[GGA-PBEsol] Nb2MoIr3Co6 in Pmmm, -1.2% biaxial strain in the (001) plane: unit cell dimension a = 3.644 Å, b-axis length = 3.650 Å, cell length c = 11.18 Å, crystal density = 13.53 g cm⁻³, nearest-neighbor distance averaged over all atoms = 2.555 Å, minimum distance from Nb to its nearest neighbors = 2.520 Å
[GGA-PBEsol] U2RhIn8 in P4/mmm (remark: not the ground state): unit cell dimension a = 4.587 Å, cell length c = 11.91 Å, crystal density = 9.926 g cm⁻³, nearest-neighbor distance averaged over all atoms = 2.984 Å; vs measured: a = 4.606, c = 11.991 Å (tetragonal Ho2CoGa8-type, single crystal X-ray diffraction)
[r2SCAN+D3(BJ)] C₁₂H₁₀CuN₁₂ in P1̄: unit cell dimension a = 6.249 Å, b-axis length = 7.074 Å, cell length c = 9.211 Å, crystal density = 1.768 g cm⁻³, nearest-neighbor distance averaged over all atoms = 1.168 Å
[r²SCAN] Cu₂Ag₇ in P3̄1m: unit cell dimension a = 4.922 Å, cell length c = 6.902 Å, crystal density = 10.12 g cm⁻³, nearest-neighbor distance averaged over all atoms = 2.771 Å, minimum distance from Ag to its nearest neighbors = 2.768 Å, distance from silver to the furthest atom in its first coordination sphere = 2.942 Å
[HSE06+D3] trichloromethane (CHCl₃) in P6₃, external pressure of 8 GPa: unit cell dimension a = 5.474 Å, cell length c = 5.807 Å, crystal density = 2.631 g cm⁻³, nearest-neighbor distance averaged over all atoms = 1.471 Å, first-shell ⟨d⟩ at the Cl site = 1.733 Å
[r²SCAN] TiAu₄ in I4/m: unit cell dimension a = 6.525 Å, cell length c = 3.981 Å, crystal density = 16.37 g cm⁻³, nearest-neighbor distance averaged over all atoms = 2.809 Å; vs measured: a = 6.485 Å (NiMo4 type)
[r²SCAN] In₃NAs₂ in P3m1: unit cell dimension a = 4.053 Å, cell length c = 20.15 Å, crystal density = 5.888 g cm⁻³, nearest-neighbor distance averaged over all atoms = 2.406 Å, minimum distance from In to its nearest neighbors = 2.161 Å, distance from indium to the furthest atom in its first coordination sphere = 2.648 Å
[r2SCAN+D3(BJ)] Ca₄Se₃ in R3̄m: unit cell dimension a = 4.130 Å, cell length c = 40.55 Å, crystal density = 3.303 g cm⁻³, nearest-neighbor distance averaged over all atoms = 2.939 Å